crystal  space group  case  experiment  theory  remark  calculated band gap [eV]
GaAlNP  P3m1  (11-20) surface, 8.6 Å film  -  HSE06  -  2.08
ordered Ga0.8Al0.2P(010)  Imm2, No. 44  9.7 Å thick film  -  HSE06@PBE  -  1.66
Br4CdSn  C2/m, No. 12  -  -  GLLB-SC  -  3.51
CdO3SZn3  Pm, No. 6  -  -  PBE+U  -  0.70
CuPt-ordered Ga0.5Al0.5As(11-20)  -  8.0 Å thick film  -  PBEsol  -  0.99
ordered MgS0.5Se0.5(11-20)  P3m1, No. 156  8.3 Å thick film  -  PBE  -  3.07
Ge3STe2(010)  Cm, No. 8  6.1 Å thick film  -  PBEsol  -  0.45
ZB indium phosphide(110)  -  6.2 Å thick film  bulk InP (F-43m): band gap 1.35 eV (300 K)  PBE  -  0.60
GeSiO4  I41md  (110) surface, 8.6 Å film  -  RPBE  -  2.40
ordered Al0.5In0.5N(110)  P4/mmm, No. 123  4.4 Å thick film  Al0.5In0.5N (alloy, wurtzite, P63mc): optical gap 2.56 eV (film, sputtered on sapphire, degenerate n-type 10^20-10^21 cm-3, Burstein-Moss shifted)  HSE06@PBE  -  1.11
ordered W0.75Mo0.25Se0.25S1.25Te0.5  Pm, No. 6  -  -  GW (G₀W₀@PBE)  -  1.07
ReSTe  F-43m, No. 216  -  -  PBE  doubtful: the gap is so narrow that the bands may be crossed or inverted  0.14
SeSn3Te2(10-10)  P-3m1, No. 164  15.1 Å thick film  -  HSE06  -  0.33
Ni2Pt  -  film, in (001) orientation,, film thickness ~12 Å, {110}-oriented with respect to the parent cubic axes  -  r²SCAN  -  0.00
C2N2Nb3Zr(11-20)  P3m1, No. 156  6.1 Å thick film  -  r²SCAN  -  0.00
BiBr4Li  C2/m, No. 12  atomically thin sheet, number of layers: 2  -  LDA (VWN)  -  2.34
3C-SiC  F-43m  (110) surface, 9.3 Å film, hydrogen-capped  bulk SiC (β (cubic, diamond-type), F-43m): band gap 2.2 eV  HSE06@PBE  -  2.97
beta-tin nitride  -  -  Sn3N4 (Fd-3m): band gap 1.6 eV (powder, soft X-ray absorption and emission spectroscopy)  HSE06  -  1.43
KS2Sb(001)  C2/c, No. 15  5.9 Å thick film  bulk KS2Sb (C2/c): band gap 1.67 eV (polycrystal, 300 K, database entry flagged as not calculated)  PBE  -  1.51
ordered Si0.5Ge0.25Sn0.25(11-20)  R3m, No. 160  d_slab = 8.2 Å, hydrogen termination  -  HSE06  -  1.76
MgS3Zn2  Cc, No. 9  -  -  PBEsol  -  2.79
Ge2Si2TiW  F222, No. 22  -  -  rev-vdW-DF2  -  0.00
YIn2N3  Cmcm  -  -  PBEsol  -  0.46
tetradymite-type Sb2SeTe2  R-3m, No. 166  atomically thin sheet, 1-layer slab  bulk Sb2SeTe2 (R-3m): band gap 0.34 eV (296 K, optical transmission)  PBE+D3(BJ)  -  0.67
BrClMgNa4Te2  I4mm, No. 107  -  -  LDA  -  0.66
A-type yttrium oxide(11-20)  -  7.3 Å thick film  bulk Y2O3 (Ia-3): band gap 5.6 eV (approximate value)  LDA  -  2.76
ordered Sn0.5Ge0.5C  P21/m, No. 11  -  -  rev-vdW-DF2  -  0.00
anatase titanium dioxide  I41/amd, No. 141  -  band gap 3.2 eV (anatase, bulk value)  HSE06  -  3.64
rock-salt tin selenide  Fm-3m, No. 225  -  SnSe (orthorhombic layered, Pnma): band gap 0.98 eV (80 K, optical absorption)  HSE06  doubtful: the k-points may have missed a band edge, or a crossing of bands  0.30
Ruddlesden-Popper Ba2PbO4  I4/mmm  (001) surface, 19.9 Å film  bulk Ba2PbO4 (I4/mmm): band gap 1.45 eV (powder, diffuse reflectance)  WC  -  1.33
copper antimony disulfide(100)  Pmn21, No. 31  3.9 Å thick film  CuSbS2 (Pnma): band gap 1.5 eV (direct, p-type)  PBE  -  0.00
MoSeTe  P3m1  sheet, 2 layers  -  HSE06  -  1.17